DFT results

[PET-MAD-S 1.6 (machine-learned potential)] ordered In₀.₅Ga₀.₅As in I-42d, tetragonal: volume per atom = 25 Å³ per atom
[PET-OMAD-S+D3(BJ) (machine-learned potential)] GaBAs₂ in P-4m2, tetragonal, at a pressure of 12 GPa: volume per atom = 16 Å³ per atom
[SevenNet-l3i5+D3(BJ) (machine-learned potential)] Cd₂Sn₂As₂BiSb in C2, monoclinic: volume per atom = 32 Å³ per atom
[PBEsol0+SOC] lead tin sulfide Pb₃SnS₄ in R-3m, rhombohedral, at a pressure of 8 GPa: volume per atom = 22 Å³ per atom
[r²SCAN+SOC] hcp gold in P6₃/mmc, hexagonal: volume per atom = 17 Å³ per atom [lab value: volume = 17.77 Å³/atom (diffraction)]
[DFT-PBEsol] iron thiochromite (FeCr₂S₄) in C2/m, monoclinic: volume per atom = 13 Å³ per atom [lab value: FeCr2S4 (Fd-3m): volume = 17.85 Å³/atom (diffraction)]
[DFT-PBEsol] calcium rhodium silicide Ca₂RhSi in Amm2, orthorhombic: volume per atom = 23 Å³ per atom
[SG4] MgRh₂In intermetallic in Fm-3m, cubic: volume per atom = 15 Å³ per atom
[HSE12] ordered Ta₀.₇₅Nb₀.₂₅CoGe in P-43m, cubic, -0.5% uniaxial strain parallel to [110]: volume per atom = 15 Å³ per atom
[DFT-r2SCAN] Ir2Si in P-62m: volume per atom = 14 Å³ per atom
[PBE0-1/3] ordered Cd₀.₇₅Zn₀.₂₅Te in Amm2, orthorhombic, +1.5% uniaxial strain parallel to [100]: volume per atom = 34 Å³ per atom
[r²SCAN+rVV10] yttrium gallium nitride Y₃GaN in Pm-3m, cubic: volume per atom = 21 Å³ per atom
[SCAN] Ti2NbSi2 in P4/mbm: volume per atom = 15 Å³ per atom
[optPBE-vdW] ordered Mg₀.₂₅Hg₀.₇₅Se₀.₂₅Te₀.₇₅ in Amm2, orthorhombic: volume per atom = 35 Å³ per atom
[DFT (LDA)] niobium subnitride (Nb₂N) in P6₃/mmc, hexagonal: volume per atom = 13 Å³ per atom
[PET-OMAD-S (machine-learned potential)] ordered In₀.₃₇₅Ga₀.₃₇₅Al₀.₂₅P in R3m, rhombohedral: volume per atom = 22 Å³ per atom